Simulation summary

formula & symmetry & system & theory & result & measured \\
\hline
PtWTaTi & F-43m, #216 & - & PBEsol & density of states within about 0.2 eV of the Fermi energy 0.917 states/eV per atom; mean magnitude of the group velocity on the Fermi surface 3.419 10⁵ m/s; G_VRH 89.96 GPa; Hill-averaged Young's modulus 239.8 GPa; C11 334.8 GPa; C12 191.2 GPa & - \\
B19 TiAu & Pmma & -2% biaxial strain in the (100) plane & PBEsol & density of states within about 0.2 eV of the Fermi energy 0.997 states/eV per atom; mean magnitude of the group velocity on the Fermi surface 3.206 10⁵ m/s; spin polarization P close to the Fermi level 11.51 %; highest spin moment of any atom 0.315 μB; energy relative to the unstrained structure 12.02 meV/atom; mean in-plane stress σ∥ (positive = tensile) -6.156 GPa & TiAu (Pmma): ordered moment 0.15 μB (for Ti, at 2 K, by neutron diffraction, on a polycrystal) \\